Simulation summary

r²SCAN predicts that TaNb5P6 [Amm2] (-2% biaxial strain in the (100) plane) has a DOS within ~0.4 eV of E_F of 0.239 states/eV per atom, a strain energy per atom of 12.45 meV per atom and an avg. in-plane stress (+ = tension) of -6.288 GPa.

r²SCAN predicts that Sr4Sn3Si (strontium tin silicide) [Pmm2] (-1.5% uniaxial strain along [001]) has a V/N of 32.9 Å³ per atom.

TM predicts that Ga6S2Se2Te5 [C2/m] has a DOS within ~0.4 eV of E_F of 0.179 states/eV per atom.

r²SCAN gives Li2Si3O7 [Pbcm] (+0.8% uniaxial strain along [100]) a V/N of 12.0 Å³ per atom. Measurements on unstrained Li2Si3O7 (Pbcm) find a volume of 11.95 Å³/atom (298 K, diffraction).

rSCAN gives Sn5Ge6C [Pm] (remark: doubtful: it includes the strain energy of another functional's geometry) a formation energy from the elements of 0.33 eV per atom.

r²SCAN predicts that AuAsSe [P21/m] (at 1.5 GPa) has a unit-cell parameter a of 3.972 angstrom, a unit-cell edge length b of 3.735 angstrom, a lattice constant c of 8.229 angstrom, a mass density of 9.557 g/cm³, a mean nearest-neighbour (NN) spacing of 2.542 angstrom and a relative volume change of -2.523 %.

GGA-PBEsol gives Ba2SrLu4O9 [R32] a V/N of 15.7 Å³ per atom.

SCAN predicts that Cs2GeClBr3 [Immm] (-3% biaxial strain in the (001) plane) has a calculated lowest direct band-gap energy E_dir of 1.276 eV.

HSE predicts that NpSbTe [P4/nmm] has a net magnetic moment μ of 1.27 μB per atom.

r²SCAN predicts that EuCd2 intermetallic [Imma] (remark: doubtful: it includes the strain energy of another functional's geometry) has a formation energy from the elements of -0.38 eV per atom.

DFT-LDA gives PbPtN (lead platinum nitride) [P42/mmc] (remark: without LO-TO splitting) a highest optical phonon frequency at Γ of 921 1/cm.

PET-MAD-S 1.6 (machine-learned potential) gives SnC (tin carbide) [R3m] a formation energy from the elements of 0.73 eV per atom.